First-principles data

[r²SCAN+D3(BJ)] 1T-stannic selenide (space group #164), (0001)-plane biaxial strain: -1.5%: lowest zone-centre optic mode frequency (negative when imaginary) = 122.7 cm⁻¹, lattice thermal conductivity (κ_xx + κ_yy + κ_zz)/3 at room temperature = 8.249 W/(m·K), in-plane (⊥ c) lattice thermal conductivity at room temperature = 11.77 W/(m·K), lattice thermal conductivity parallel to c (300 K) = 1.213 W/(m·K), average κ_L at room temperature (isotopically pure) = 8.437 W/(m·K); vs expt.: unstrained SnSe2 (P-3m1): thermal conductivity = 0.9 W/(m K) (single crystal, along c, 300 K, laser flash), thermal conductivity = 6.9 W/(m K) (single crystal, in the basal plane, 300 K, laser flash)
[BEEF-vdW] NiAgIn4 (space group #123): lowest zone-centre optic mode frequency (negative when imaginary) = 60.03 cm⁻¹
[vdW-DF3-opt1] Y2GeSi2 (space group #71): cell volume per atom = 20.3 Å³/atom
[r²SCAN+D3(BJ)] Mg2SnS3O (space group #8), shear strain of +1.8% between the [001] and [010] directions: E_strain = 0.411 meV/atom, τ_shear = 0.348 GPa
[DFT (PBEsol)] Ba2LaAsO6 (space group Fm-3m): Poisson's ratio (Voigt–Reuss–Hill average) = 0.302, isotropic aggregate V_P = 5.842 km s⁻¹, polycrystalline shear wave velocity = 3.109 km s⁻¹, elastic Debye temperature θ_D = 421.1 K
[DFT (r2SCAN)] LaYPt2 (space group #38), (001)-plane biaxial strain: -0.8%: d_max from Y to its first coordination shell = 3.101 Å, (001) out-of-plane strain = 0.886 %
[DFT (PBEsol)] KGeSb (space group P63mc): bulk modulus K = 29 GPa
[EAM (force field)] MoPt2-type WPt2, uniaxial strain ∥ [100]: -2.25%, transverse dimensions constant: E_strain = 8.493 meV/atom, axial stress under uniaxial loading (tensile positive) = -7.874 GPa
[hybrid DFT (HSE06)] TiGe2C3 (space group #186): theoretical electronic band gap = 1.62 eV
[SevenNet-l3i5+D3(BJ) (machine-learned potential)] ZnAlCl4 (space group #2): cell volume per atom = 26.8 Å³/atom
[PET-OMat-S (machine-learned potential)] CoPtAl2 (space group Pmc21): cell volume per atom = 14.0 Å³/atom
[hybrid DFT (HSE06)] Hf2CTe (space group #166): theoretical electronic band gap = 0.00 eV
[WC] RuAu (space group #70): average DOS within approximately ±0.4 eV of the Fermi level = 1.119 states/eV per atom
[SevenNet-l3i5 (machine-learned potential)] KAgO2 (space group #15) (remark: without LO-TO splitting): highest phonon wavenumber at q = 0 (without LO–TO splitting) = 578 cm⁻¹
[mBJ] Li2CdSnTe3Se (space group Cm) (remark: doubtful): orientationally averaged effective hole mass (harmonic average) = 0.528 mₑ
[PET-MAD-S 1.6 (machine-learned potential)] Mg2ZnGa5 (space group #65): polycrystalline shear modulus in the Voigt-Reuss-Hill approximation = 15.51 GPa, VRH-averaged elastic modulus E = 42.60 GPa, Poisson's ratio (Voigt–Reuss–Hill average) = 0.374, isotropic aggregate V_P = 3.757 km s⁻¹, polycrystalline shear wave velocity = 1.688 km s⁻¹, elastic Debye temperature θ_D = 217.7 K
[DFT (r2SCAN)] Cs2RbAlCl6 (space group #225): theoretical density = 3.078 g cm⁻³, average nearest-neighbor distance ⟨d_NN⟩ = 2.713 Å, lattice constant a = 10.84 Å, average Rb-site bond length (6 nearest neighbors) = 3.088 Å
[evGW@r²SCAN] delafossite copper indium oxide, uniaxial strain ∥ [0001]: +0.5%: theoretical minimum direct energy gap = 2.813 eV
[PET-OMat-S (machine-learned potential)] SnSi4C5 (space group Imm2): lowest zone-centre optic mode frequency (negative when imaginary) = 151.9 cm⁻¹, lattice thermal conductivity (κ_xx + κ_yy + κ_zz)/3 at room temperature = 108.6 W/(m·K), average κ_L at room temperature (isotopically pure) = 129.0 W/(m·K)
[DFT (r2SCAN)] TaRu2In (space group #123): theoretical electronic band gap = 0.00 eV
[MACE-MPA-0 (machine-learned potential)] Sc2Cu2S2TeSe (space group Cm): formation energy = -1.12 eV/atom
[DFT (PBEsol)] Zr2Co (space group I4/mmm): magnetic moment = 0.15 μ_B/atom
[rev-vdW-DF2] Ti3W5 (space group #119): average DOS within approximately ±0.2 eV of the Fermi level = 1.084 states/eV per atom
[PBEsol+SOC] ScPt2Sn (space group #123): average DOS within approximately ±0.2 eV of the Fermi level = 0.513 states/eV per atom, mean carrier speed at the Fermi energy = 5.103 10⁵ m/s